DFT results

compound; space group; case; theory; remark; result; experiment
Co2 Ni1 Ru1 Si8; C2/m, #12; at 6 GPa; DFT-PBE; -; volume 13 Å³ per atom; -
La3Al3N2O6; Cm; -; DFT-PBEsol; -; hole mass (harmonic mean over directions) 3.692 m_e; -
GeTiCSn; Pmm2; -; DFT-PBEsol; -; "density 5.525 g/cm³; mean distance to the nearest neighbour 2.199 Å; lattice constant a 3.389 Å; lattice constant b 3.445 Å; lattice constant c 6.468 Å; mean distance from the Ti site to its 2 nearest neighbours 2.006 Å"; -
ZrSnS2Se2; -; sheet, -2% uniaxial strain along a shortest lattice vector; HSE03; doubtful; electron affinity 6.2 eV; -
wolframite-type magnesium tungsten oxide; P2/c, #13; +0.8% biaxial strain in the (100) plane; AM05; -; "energy relative to the unstrained cell 1.047 meV/atom; mean in-plane stress, positive in tension 1.863 GPa"; -
γ-TaNO; -; +1.6% uniaxial strain along [001], other dimensions held; MACE-MPA-0 (machine-learned potential); -; "energy relative to the unstrained cell 3.900 meV/atom; uniaxial stress, positive in tension 5.569 GPa"; -
Re1 S1 Te1; R3m, #160; -; DFT-PBE; doubtful: it includes the strain energy of another functional's geometry; energy of formation 0.0 eV per atom; -
LN; P21/c, #14; -; DFT-PBEsol; -; volume 12 Å³ per atom; LiNbO3 (R3c): volume 10.55 Å³/atom (diffraction)